1. GeSn7 (P-43m), neutral Sn vacancy (next to 1 Ge and 3 Sn), 32-atom cell, Sn-rich: RPBE (remark: doubtful: it includes the strain energy of another functional's geometry) formation energy E_f 1.54 eV
2. monoclinic ordered Ge0.3Si0.7 (Cm, No. 8), substitutional Ga impurity at the Si site (Ga_{Si}) (site 2 of 7), site fraction 1/21: LDA calculated energy gap between occupied and unoccupied states 0.000 eV
3. ScP, (001) film, ca. 11 Å thick, outermost scandium exchanged for yttrium: PBE density of states N(E) averaged over approximately EF ± 0.2 eV 0.128 states/eV per atom
4. In, (111) film, ≈10-Å-thick layer: r2SCAN electron work function 3.96 eV
5. AuIn4 (Ccce): MACE-MPA-0 (machine-learned potential) lowest q = 0 optical phonon frequency ν_opt (minus sign if imaginary) 32.29 cm^-1
6. monoclinic ordered WSe1.75Te0.25 (Pm, No. 6), substitutional Bi impurity at the W site (Bi_{W}) (site 3 of 4), 25% Bi doping: revPBE (remark: doubtful) total magnetization of the cell 0.004 μ_B, maximum local spin moment 0.001 μ_B
7. tetragonal Al2SbBi (I-42d, No. 122): r2SCAN (remark: doubtful: it includes the strain energy of another functional's geometry) heat of formation -0.13 eV per atom
8. monoclinic CaMgO4 (P21/c, No. 14), (001) facet, film 10.3 angstroms in thickness: HSE06@PBE calculated minimum direct band gap 5.064 eV
9. tetragonal BaCdPF (P4/nmm, No. 129), (100) facet, film 13.1 angstroms in thickness: PBE+D3(BJ) electron affinity 2.43 eV
10. GaSe, substitutional Ge impurity at the Ga site (Ge_{Ga}) in a sheet, site fraction 1/18: MACE-MPA-0 (machine-learned potential) substitution energy E_sub 1.05 eV
11. orthorhombic ordered Hf0.5Ti0.5Ge (Amm2, No. 38), (010) facet, film 7.6 angstroms in thickness: PBEsol mean nearest-neighbour distance 2.664 Å, film thickness t from the outermost nuclear positions 5.980 Å, shortest interatomic contact 2.603 Å
12. tetragonal Li2PbGeSe4 (I-4, No. 82): mBJ calculated maximum bandgap in the neighbourhood of the Fermi energy 1.342 eV, calculated energy gap between occupied and unoccupied states 1.342 eV
13. trigonal MgZn2O3 (P3m1, No. 156): r2SCAN calculated maximum bandgap in the neighbourhood of the Fermi energy 1.683 eV, calculated energy gap between occupied and unoccupied states 1.683 eV; vs observed: MgZn2O3 (alloy, P63mc): band gap = 3.99 eV (film, optical transmission)
14. monoclinic CoPdGe2 (P21, No. 4), (001) facet, film 9.7 angstroms in thickness: LDA density of states N(E) averaged over approximately EF ± 0.2 eV 0.479 states/eV per atom
15. wurtzite MgSe (P63mc, No. 186), (10-10) facet, film 3.7 angstroms in thickness: HSE06@PBE electron affinity 2.78 eV
16. monoclinic ScTaGa2Si2 (C2, No. 5), (100) facet, film 8.9 angstroms in thickness: PET-OMAD-S (machine-learned potential) E_surf 1.32 J m⁻²
17. rhombohedral Mg18Te17S (R3m, No. 160): r2SCAN unit-cell edge length a 13.62 Å, cell parameter along the c axis 22.18 Å
18. NaBi, (110) film, roughly 12 Å in thickness, a {100} face of the cubic parent, outermost sodium substituted with cadmium: LDA electron work function 4.64 eV
19. rhombohedral HfSiC2 (R3m, No. 160), neutral Si-on-Hf antisite (Si_{Hf}), 28 atoms per supercell, pure elements as reference: PET-OMat-S (machine-learned potential) formation energy E_f 0.06 eV
20. CrBr3 (R-3): rev-vdW-DF2 maximum local spin moment 2.905 μ_B; vs observed: ordered moment = 2.74 μB (rhombohedral layered, for Cr, 6 K, neutron powder diffraction)
21. monoclinic ordered Al0.5Ga0.5As (Cm, No. 8), neutral Ga-on-As antisite (Ga_{As}) (site 2 of 4), 32-atom simulation cell: LDA (remark: doubtful) total magnetization of the cell 0.079 μ_B
22. trigonal ordered Ga0.5Al0.5P (P3m1, No. 156): r2SCAN unit-cell edge length a 3.855 Å, cell parameter along the c axis 6.349 Å, D_calc 3.224 g/cm3, mean nearest-neighbour distance 2.364 Å, shortest interatomic contact 2.363 Å
23. κ-Fe3AlC (Pm-3m, No. 221): SevenNet-l3i5 (machine-learned potential) polycrystalline longitudinal sound velocity 6.922 km/s, polycrystalline shear wave velocity 3.575 km/s, Debye temperature derived from elastic moduli 542.7 K
24. cubic GdB12 (Fm-3m, No. 225), (001) facet, film 7.5 angstroms in thickness: PBEsol density of states N(E) averaged over approximately EF ± 0.2 eV 0.357 states/eV per atom, spin polarization near EF -9.92 %, maximum local spin moment 6.724 μ_B
25. B2CS, sheet: PBE (remark: doubtful) E_vac − E_VBM 4.71 eV
26. tetragonal Fe2CoPd (P4/mmm, No. 123), (110) facet, film 5.8 angstroms in thickness: PBE density of states N(E) averaged over approximately EF ± 0.2 eV 0.697 states/eV per atom, spin polarization near EF -59.22 %
27. orthorhombic Hf3AlN (Cmcm, No. 63): revPBE calculated bandgap 0.00 eV
28. RhPb2 (I4/mcm), (101) surface, 11.0 Å film: optB88-vdW (remark: doubtful: it includes the strain energy of another functional's geometry) E_surf 0.58 J m⁻²
29. tetragonal Ga3N2As (I-4m2, No. 119), (100) facet, film 5.3 angstroms in thickness: PBE mean nearest-neighbour distance 2.034 Å, film thickness t from the outermost nuclear positions 4.589 Å, shortest interatomic contact 1.938 Å
30. trigonal CaAgGaSb2 (P3m1, No. 156), (11-20) facet, film 9.1 angstroms in thickness: PBEsol (remark: doubtful: the gap is so narrow that the bands may be crossed or inverted) calculated bandgap 0.11 eV
31. monoclinic K2ZrF6 (C2/c, No. 15): PBEsol (remark: doubtful) heat of formation -3.43 eV per atom
32. orthorhombic CsRbSnBrCl5 (Imm2, No. 44): SevenNet-0 (machine-learned potential) Γ-point frequency of the computational cell's topmost phonon branch 270.3 cm^-1, excess enthalpy over a mechanical mixture of F-43m CsRbSnBr6 and F-43m CsRbSnCl6 1.608 meV atom⁻¹